{"formula": "Ge₂ZrF₈", "sg": "C2/m, No. 12", "case": "-0.5% strain applied along the [010] axis", "xc": "r²SCAN+rVV10", "longest distance from Zr to its first shell of neighbours [Å]": 2.035, "mean transverse strain [%]": 0.091}
{"formula": "rock-salt AlSb", "xc": "DFT-PBEsol", "volume [Å³/atom]": 23.2, "measured": "AlSb (F-43m): volume 28.86 Å³/atom (diffraction)"}
{"formula": "PtTl₂F₆", "sg": "P3̄m1, No. 164", "xc": "r²SCANh", "remark": "doubtful: the step to a band edge, which was taken from another method's bands, may not hold here", "calculated smallest direct gap [eV]": 3.601, "median energy of the optical transitions [eV]": 8.179}
{"formula": "Mg₂MnIBr₅", "sg": "Cm, No. 8", "case": "(001)-layered antiferromagnetic order", "xc": "r²SCAN+rVV10", "net magnetic moment [μB/atom]": 0.00}
{"formula": "TiMo₂Cu", "sg": "P4mm, No. 99", "xc": "RPA@r²SCAN", "formation energy [eV/atom]": 0.03}
{"formula": "Fe2CoPt8", "sg": "C2/m", "xc": "DFT (r2SCAN)", "remark": "doubtful: it includes the strain energy of another functional's geometry", "formation energy [eV/atom]": -0.24}
{"formula": "TaCoNi₂", "sg": "Amm2, No. 38", "case": "(001) plane strained biaxially by +3%, remaining dimensions unchanged", "xc": "EAM (force field)", "energy relative to the unstrained cell [meV/atom]": 29.85, "mean in-plane stress, positive in tension [GPa]": 12.27}
{"formula": "Sr₂HfPtO₆", "sg": "Fm3̄m, No. 225", "xc": "mTASK", "median energy of the optical transitions [eV]": 8.537}
{"formula": "AuCdAlTe₃", "sg": "Cm, No. 8", "xc": "DFT (LDA)", "remark": "doubtful: it includes the strain energy of another functional's geometry", "formation energy [eV/atom]": -0.27}
{"formula": "HfZrTi₂S₄Se₄", "sg": "C2/m, No. 12", "case": "pressure: 1 GPa", "xc": "HSE06+D3(BJ)", "calculated band gap [eV]": 0.22}
{"formula": "BeZn₃Se₂Te₂", "sg": "Pmm2, No. 25", "xc": "SevenNet-l3i5 (machine-learned potential)", "formation energy [eV/atom]": -0.57}
{"formula": "Ti2Sb2TeSe", "sg": "Imm2", "xc": "r²SCAN+rVV10", "remark": "doubtful: it includes the strain energy of another functional's geometry", "formation energy [eV/atom]": -0.67}
{"formula": "PbZn₃SSe₃", "sg": "Pmm2, No. 25", "xc": "DFT (r2SCAN)", "volume [Å³/atom]": 25.2}
{"formula": "ZrPdNiAl", "sg": "P6̄m2, No. 187", "xc": "PET-OMat-S (machine-learned potential)", "volume [Å³/atom]": 16.1}
{"formula": "Cu₂SiS₂Se", "sg": "Imm2, No. 44", "xc": "PET-OMAD-S (machine-learned potential)", "bulk modulus [GPa]": 83}
{"formula": "Ti₄Mo₃", "sg": "C2/m, No. 12", "case": "+3% (100) biaxial strain", "xc": "DFT (r2SCAN)", "remark": "doubtful: the average over energy may be far from the value at the Fermi level itself, and can even change the other way", "density of states within about 0.2 eV of the Fermi level [states/eV per atom]": 1.264}
{"formula": "MgCrRh₂", "sg": "P4/mmm, No. 123", "xc": "AM05", "formation energy [eV/atom]": -0.18}
{"formula": "RbAg3F6", "sg": "Cmmm", "case": "on the lattice of KAg3F6", "xc": "SOGGA", "density of states within about 0.2 eV of the Fermi level [states/eV per atom]": 0.408}
{"formula": "Co₃PdSe₄S₄", "sg": "C2/m, No. 12", "xc": "r²SCAN+rVV10", "volume [Å³/atom]": 16.9}
{"formula": "Ag₂Cr₂SnS₆", "sg": "C2/c, No. 15", "xc": "DFT-PBEsol", "largest spin moment on one atom [μB]": 2.800, "energy relative to the C2/m order with 67% unlike pairs [meV/atom]": -1.505}
{"formula": "Sr₃Ge₂O₇", "sg": "I4/mmm, No. 139", "xc": "MACE-MPA-0 (machine-learned potential)", "volume [Å³/atom]": 12.6}
{"formula": "CaLaY2Te4", "sg": "P2/m", "case": "+0.8% uniaxial strain along [001]", "xc": "hybrid DFT (HSE06)", "density of states within about 0.2 eV of the Fermi level [states/eV per atom]": 0.450}
{"formula": "Zr₃Si₄C₇", "sg": "R3m, No. 160", "xc": "SevenNet-0 (machine-learned potential)", "volume [Å³/atom]": 12.9}
{"formula": "Ag₂InGaTe₄", "sg": "I4̄2m, No. 121", "xc": "DFT (r2SCAN)", "shear modulus (Hill average) [GPa]": 15.73, "Young's modulus (Hill average) [GPa]": 42.20, "elastic constant C11 [GPa]": 56.37, "elastic constant C12 [GPa]": 38.67, "elastic constant C13 [GPa]": 37.60}
{"formula": "Ti₂Ru", "sg": "P3̄m1, No. 164", "xc": "DFT (LDA)", "remark": "doubtful: it includes the strain energy of another functional's geometry", "formation energy [eV/atom]": -0.46}
{"formula": "NaTlZn2P2", "sg": "P-3m1", "xc": "PET-OMat-S (machine-learned potential)", "shear modulus (Hill average) [GPa]": 24.56, "Young's modulus (Hill average) [GPa]": 60.95, "elastic constant C11 [GPa]": 119.1, "elastic constant C12 [GPa]": 37.85, "elastic constant C13 [GPa]": 12.63, "elastic constant C33 [GPa]": 42.41}
{"formula": "InCo4NiSe8", "sg": "F-43m", "xc": "DFT (r2SCAN)", "Poisson's ratio (Hill average)": 0.336, "longitudinal speed of sound in a polycrystal [km/s]": 4.667, "transverse speed of sound in a polycrystal [km/s]": 2.318, "elastic Debye temperature [K]": 292.2}
{"formula": "Ag2C2N2SeS", "sg": "Pm", "xc": "hybrid DFT (HSE06)", "mean electron effective mass [m_e]": 0.51}
{"formula": "Hf₂SnC MAX phase", "xc": "DFT (LDA)", "remark": "doubtful: it includes the strain energy of another functional's geometry", "formation energy [eV/atom]": -0.87}
{"formula": "C₁₄H₁₀Br₄FeS₉", "sg": "P1̄, No. 2", "xc": "HSE06+D3(BJ)", "volume [Å³/atom]": 15.6, "measured": "volume 16.32 Å³/atom (296 K, diffraction)"}
{"formula": "ZrB₂C", "sg": "R3̄m, No. 166", "case": "in the unit cell of UB₂C", "xc": "DFT-PBEsol", "calculated band gap [eV]": 0.00}
{"formula": "YMn₂B₂", "sg": "I4/mmm, No. 139", "xc": "MACE-MPA-0 (machine-learned potential)", "volume [Å³/atom]": 12.1}